DFT-PBEsol run on Li2AgAl (110) surface (F-43m), thickness t = 4.4 Å finished: E_vac − E_F = 3.39 eV
rev-vdW-DF2 run on Hf3S2Se2Te2 (C2/m), two-dimensional crystal, thickness 1 layer finished: electron affinity χ = 5.05 eV
PET-OMat-S (machine-learned potential) run on PdNiGe2 (P21/m) finished: formation energy per atom = -0.35 eV/atom
DFT-PBEsol run on SnGe4C (P3m1) finished: average DOS within approximately ±0.4 eV of the Fermi level = 0.201 states/eV per atom
DFT-PBEsol run on In5P3Sb2 (Cm) finished: formation energy per atom = -0.12 eV/atom
DFT-PBE run on L12 Fe3Ge finished: average DOS within approximately ±0.4 eV of the Fermi level = 0.825 states/eV per atom, DOS spin polarization near E_F = -46.68 %, maximum spin magnetic moment on a single atom = 2.123 Bohr magnetons; vs measured: ordered moment = 2.2 μB (for Fe, magnetization and Mossbauer spectroscopy)
DFT-HSE06 run on chalcopyrite CuInSe2 (I-42d), (110) surface, 4.1 Å film finished: VBM depth below vacuum = 5.85 eV; vs measured: CuInSe2 (I-42d): ionisation energy = 5.65 eV (single crystal, (011) face, photoelectron spectroscopy)
DFT-PBEsol run on InAlAsSb (R3m) finished: average DOS within approximately ±0.4 eV of the Fermi level = 0.421 states/eV per atom
DFT-PBEsol run on omega-phase Zr (0001) surface, thickness t = 8.3 Å finished: surface formation energy = 2.21 J/m2; vs measured: Zr (α (hcp), P63/mmc): mean surface energy = 1.9 J/m²
DFT-HSE06 run on orthorhombic CsPbBr3 (010) surface, thickness t = 4.5 Å finished: theoretical VBM–CBM gap = 4.74 eV
PBE0 run on W2MoSi3Ge3 (C2) finished: theoretical VBM–CBM gap = 0.83 eV
DFT-HSE06 run on diamond cubic Si (Fd-3m), (110) surface, 3.8 Å film, hydrogen-capped finished: VBM depth below vacuum = 5.55 eV
DFT-PBE run on Rb2SnBrCl5 (I4mm) finished: electron effective mass = 0.54 m₀
DFT-PBE run on HfTiGeSi3 (100) surface (C2), thickness t = 4.3 Å finished: E_vac − E_F = 4.23 eV
DFT-PBEsol run on antifluorite Rh2P (111) surface, thickness t = 12.7 Å finished: average DOS within approximately ±0.2 eV of the Fermi level = 0.461 states/eV per atom
DFT (LDA) run on CaCl2 (R-3m), Br substituting for Cl, 1 in 32 (remark: doubtful: it includes the strain energy of another functional's geometry) finished: ΔE_sub = 0.39 eV